First-principles data

1. Zn3SSeTe(010) surface (No. 8), film thickness 8.2 Å: HSE06@PBE theoretical direct band gap 2.897 eV
2. ordered In0.8Ga0.2P0.6Sb0.4 (No. 160): PBEsol volume 27.8 Å^3/atom
3. rhombohedral LiNbO3 (No. 161): SevenNet-l3i5 (machine-learned potential) volume 11.1 Å^3/atom [experiment: volume = 10.62 Å³/atom (293 K, diffraction)]
4. Al2NP (No. 156), neutral P-on-Al antisite defect (4-fold site), 36-atom host supercell, chemical potentials taken from the elemental phases: PET-OMat-S (machine-learned potential) defect formation energy 1.59 eV
5. Si3CGe2 (Cm), B substituting for C (site 2 of 2), 16.7% B: LDA density of states within about 0.4 eV of the Fermi energy 0.116 states/eV per atom
6. Li2PtGa (F-43m), (110) surface, 4.2 Å film: PBEsol surface energy per unit area 0.91 J/m²
7. NbC(11-20) surface (No. 194), film thickness 7.8 Å: PBE (remark: doubtful: it includes the strain energy of another functional's geometry) surface energy per unit area 3.11 J/m² [experiment: NbC (Fm-3m): mean surface energy = 2.35 J/m²]
8. Co6Fe4NiPt (No. 42): PBE net magnetization 1.74 μB per atom
9. chalcopyrite MgSiN2, neutral Mg-on-Si antisite defect, 32-atom supercell: LDA theoretical width of the largest electronic gap close to EF 3.413 eV, theoretical E_LUMO − E_HOMO 0.000 eV [experiment: undoped MgSiN2 (wurtzite-type superstructure, orthorhombic, Pna21): band gap = 5.6 eV (powder, X-ray absorption and emission spectroscopy)]
10. 1T-Sc2CCl2, two-dimensional structure, 1-layer: rVV10 CBM depth below vacuum 5.19 eV
11. GeIn2Te4 (No. 160): LDA volume 28.5 Å^3/atom
12. Zr2InC MAX phase (P63/mmc), (11-20) surface, 5.0 Å film: r2SCAN+rVV10 density of states within about 0.2 eV of the Fermi energy 0.668 states/eV per atom